Simulation summary

At the r2SCAN shifted to the HSE06 gap level, NaInCl2F2 [P2/c] shows an index of refraction at 589 nm along a principal axis tilted 47° from a of 1.65, an index of refraction along b at a wavelength of 589 nm of 1.66 and a RI at 589 nm (30° from the c axis) of 1.72.
At the r2SCAN+rVV10 shifted to the HSE06 gap level, KCmTe2 [No. 166] shows an ordinary index n_o at 589 nm (E ⊥ c) of 3.12 and a refractive index along the c axis at 589 nm of 2.65.
According to r2SCAN+U shifted to the HSE06 gap, MnMoF6 [No. 148] has an ordinary index n_o at 589 nm (E ⊥ c) of 1.63 and a refractive index along the c axis at 589 nm of 1.66.
At the r2SCAN+U shifted to the HSE06 gap level, FrMgCoF6 [No. 74] shows a RI at 589 nm (along a) of 1.55, an index of refraction along b at a wavelength of 589 nm of 1.57 and a refractive index along the c axis at 589 nm of 1.57.
At the r2SCAN+U shifted to the HSE06 gap level, NaCoGaF6 [No. 163] shows an ordinary index n_o at 589 nm (E ⊥ c) of 1.45 and a refractive index along the c axis at 589 nm of 1.42.
According to r2SCAN+rVV10 shifted to the HSE06 gap, SrCaHgP2 [No. 36] has a RI at 589 nm (along a) of 3.76, an index of refraction along b at a wavelength of 589 nm of 3.95 and a refractive index along the c axis at 589 nm of 3.57.
At the r2SCAN+U shifted to the HSE06 gap level, hexagonal ErMnO3 [No. 185] shows an ordinary index n_o at 589 nm (E ⊥ c) of 2.16 and a refractive index along the c axis at 589 nm of 2.21.
At the r2SCAN shifted to the HSE06 gap level, LiAc2TaS6 [No. 148] shows an ordinary index n_o at 589 nm (E ⊥ c) of 3.45 and a refractive index along the c axis at 589 nm of 3.99.
At the r2SCAN+rVV10 shifted to the HSE06 gap level, Al2SeSCl2 [No. 8] shows a refractive index at 589 nm for light polarized nearly perpendicular to the ab plane of 1.96, an index of refraction at 589 nm along a principal axis tilted 8° from a of 1.99 and an index of refraction along b at a wavelength of 589 nm of 2.04.
Experimentally, MnCO3 (R-3c) has a refractive index of 1.816 (at 589 nm, in the basal plane, ordinary index in visible light). Experimentally, MnCO3 (rhodochrosite, R-3c) has a refractive index of 1.597 (at 589 nm, along c, natural mineral). According to r2SCAN+U shifted to the HSE06 gap, MnCO3 [No. 62] has a RI at 589 nm (along a) of 1.67, an index of refraction along b at a wavelength of 589 nm of 1.83 and a refractive index along the c axis at 589 nm of 1.78.
According to r2SCAN+rVV10 shifted to the HSE06 gap, KSr2AcSe4 [No. 10] has a RI at 589 nm (40° from the c axis) of 2.30, an index of refraction along b at a wavelength of 589 nm of 2.33 and an index of refraction at 589 nm along a principal axis tilted 22° from a of 2.37.
According to r2SCAN+rVV10 shifted to the HSE06 gap, Sn2OBr2 [No. 12] has a RI at 589 nm (62° from the c axis) of 2.27, an index of refraction at 589 nm along a principal axis tilted 28° from a of 2.51 and an index of refraction along b at a wavelength of 589 nm of 3.41.
At the r2SCAN shifted to the HSE06 gap level, Ca2NbN3 [No. 15] shows an index of refraction along b at a wavelength of 589 nm of 2.69, a refractive index at 589 nm normal to the bc plane of 2.85 and a refractive index along the c axis at 589 nm of 3.80.
At the r2SCAN shifted to the HSE06 gap level, BaInF5 [No. 19] shows a RI at 589 nm (along a) of 1.57, an index of refraction along b at a wavelength of 589 nm of 1.57 and a refractive index along the c axis at 589 nm of 1.59.
At the r2SCAN+rVV10 shifted to the HSE06 gap level, C2H8Cl2CoN4S2 [Cc] shows an index of refraction along b at a wavelength of 589 nm of 1.67, a refractive index along the c axis at 589 nm of 1.78 and a refractive index at 589 nm normal to the bc plane of 1.87.
Experiment gives Cu(IO3)2 (α, P21) a refractive index of 1.94 (single crystal, at 589 nm, middle principal value). According to r2SCAN+rVV10 shifted to the HSE06 gap, Cu(IO3)2 [No. 11] has a RI at 589 nm (28° from the c axis) of 1.99, an index of refraction at 589 nm along a principal axis tilted 26° from a of 2.06 and an index of refraction along b at a wavelength of 589 nm of 2.18.
According to r2SCAN+U shifted to the HSE06 gap, KMgVF6 [Imma] has a RI at 589 nm (along a) of 1.42, an index of refraction along b at a wavelength of 589 nm of 1.40 and a refractive index along the c axis at 589 nm of 1.42.
According to r2SCAN+rVV10 shifted to the HSE06 gap, Pb2SnAs2S6 [No. 147] has an ordinary index n_o at 589 nm (E ⊥ c) of 3.76 and a refractive index along the c axis at 589 nm of 3.35.
According to r2SCAN shifted to the HSE06 gap + spin-orbit coupling, Sr2ZnO2IBr [No. 107] has an ordinary index n_o at 589 nm (E ⊥ c) of 2.01 and a refractive index along the c axis at 589 nm of 2.05.
According to r2SCAN+rVV10 shifted to the HSE06 gap, C6H14CuN2O6 [No. 4] has a RI at 589 nm (42° from the c axis) of 1.56, an index of refraction along b at a wavelength of 589 nm of 1.64 and an index of refraction at 589 nm along a principal axis tilted 30° from a of 1.70.
According to r2SCAN+U shifted to the HSE06 gap, LiCrAmF6 [No. 14] has an index of refraction at 589 nm along a principal axis tilted 43° from a of 0.90, an index of refraction along b at a wavelength of 589 nm of 1.35 and a RI at 589 nm (40° from the c axis) of 1.37.
According to r2SCAN+U+rVV10 shifted to the HSE06 gap, RbMn2PuBr8 [No. 147] has an ordinary index n_o at 589 nm (E ⊥ c) of 1.78 and a refractive index along the c axis at 589 nm of 1.81.
According to r2SCAN+U shifted to the HSE06 gap, CrV2O6 [No. 2] has a refractive index at 589 nm for light polarized nearly perpendicular to the ab plane of 2.28, an index of refraction at 8° to the b-axis for a wavelength of 589 nm of 2.29 and a RI at 589 nm (almost normal to the bc plane) of 2.43.
According to r2SCAN+U shifted to the HSE06 gap, Cu2Mn(PO4)2 [No. 1] has a RI at 589 nm (48° from the c axis) of 1.82, an index of refraction at 24° to the b-axis for a wavelength of 589 nm of 1.89 and an index of refraction at 589 nm along a principal axis tilted 47° from a of 2.18.